Calculated properties

NaMnVO4 (Cc)
functional: PBE+U
volume: 13.4 Å³/atom
measured: NaMnVO4 (Pnma): volume 12.49 Å³/atom (293 K, diffraction)

NaCa2N6 (I4/mmm)
functional: r2SCAN
volume: 12.6 Å³/atom

Na5Mn6Sb4As2 (Cmm2)
functional: r2SCAN
volume: 24.1 Å³/atom

Ta2Ni3P (P63/mmc)
functional: r2SCAN
volume: 12.6 Å³/atom

La3Au3As4 (C2/m)
functional: r²SCAN+rVV10
volume: 25.4 Å³/atom

Ru2SeS3 (P21)
functional: r2SCAN
volume: 15.6 Å³/atom

Rb9V2P4F5 (Cmme)
functional: r2SCAN
volume: 28.4 Å³/atom

Eu2HfO4 (P21/c)
functional: PBE
volume: 15.3 Å³/atom